Calculated properties

| crystal | space group | system | measured | functional | remark | result |
|---|---|---|---|---|---|---|
| NaAg2Pr3Br12 | P3 | - | - | r²SCAN+rVV10 | 4f levels left out | computed least direct gap 3.42 eV |
| TaO2F | P4/mmm | - | TaO2F (Pm-3m): optical gap = 4.1 eV (powder, diffuse reflectance) | HSE06 | - | computed least direct gap 4.09 eV; density 6.39 g/cm³ |
| KZnScSe3 | P21/m | - | - | r²SCAN+rVV10 | - | computed least direct gap 1.99 eV |
| Tl3NbTe4 | I-43m | - | - | HSE06 | - | computed least direct gap 1.82 eV; computed band gap with spin-orbit coupling 1.54 eV |
| LiNbPtCd | F-43m | - | - | PBE | - | computed least direct gap 0.82 eV |
| ZnSnN2 | Pmc21 | - | - | HSE06 | - | computed least direct gap 1.32 eV |
| GaI | Cmcm | - | - | HSE06 | - | computed least direct gap 2.04 eV |
| NaBaFeH7 | Pmn21 | - | - | PBEsol | - | computed least direct gap 1.64 eV |
| SbB3O6 | C2 | - | - | HSE06 | - | computed least direct gap 5.83 eV |
| CuPaCl6 | P1 | no spin | - | r2SCAN | - | computed least direct gap 1.23 eV |
| YBiO2Te | I4mm | - | - | r2SCAN | - | computed least direct gap 1.80 eV |
| BaHf(BO3)2 | R-3 | - | - | HSE06 | - | computed least direct gap 6.59 eV |
| Na2S | P63mc | - | - | HSE06 | - | computed least direct gap 3.16 eV |
| Sn2SeS3 | R-3m | - | - | r2SCAN | - | computed least direct gap 1.06 eV |
| InSb2S4Cl | P21/m | - | InSb2S4Cl (C2/m): band gap = 1.8 eV (UV-vis diffuse reflectance) | HSE06 | - | computed least direct gap 1.82 eV |
| Li6BeO4 | P-4m2 | - | - | HSE06 | - | computed least direct gap 6.80 eV |